First-principles data

compound, space group, functional, compression modulus [GPa], observed
α-Ti, P63/mmc, PBEsol, 119, "bulk modulus = 114 GPa (hcp alpha phase, compression experiment)"